Crystal, Space group, Theory, Average volume per atom [Å^3/atom], expt.
Mg, "Cmcm, No. 63", DFT (PBEsol), 22.5, Mg (P63/mmc): volume = 23.24 Å³/atom (diffraction)
Cd2ZnSTe2, "Imm2, No. 44", Stillinger-Weber (force field), 28.8, -
CaZn5, "P6/mmm, No. 191", DFT (PBEsol), 16.8, -
CrAu4, "I4/m, No. 87", DFT (PBE), 17.4, -
Si7Ge4Sn3, "Cm, No. 8", GFN1-xTB (tight binding), 24.5, -
Ga3Al2P5, "Cm, No. 8", DFT (PBEsol), 20.2, -
BiRuO3, "R3c, No. 161", DFT (PBEsol), 11.8, -
HfZrSi2O8, "Pm, No. 6", DFT (PBE), 11.1, -
Y2Sc2AlPN4, "Imm2, No. 44", DFT (PBEsol), 14.2, -
c-BP, -, PBE+D4, 11.4, volume = 11.68 Å³/atom (diffraction)
NiCuO4, Imma, DFT (PBEsol), 10.6, -
LaAlTa2O8, "Cm, No. 8", DFT (PBE), 14.9, -
Sr2CuO3, "Immm, No. 71", PET-OMat-S (machine-learned potential), 14.9, volume = 14.54 Å³/atom (diffraction)
Sn5GeN8, "Pm, No. 6", SevenNet-l3i5 (machine-learned potential), 16.5, -
omega-phase Ti, -, DFT (PBEsol), 16.4, Ti (P63/mmc): volume = 17.66 Å³/atom (diffraction)
Sc2TaNbO8, "P2, No. 3", MACE-MPA-0 (machine-learned potential), 12.0, -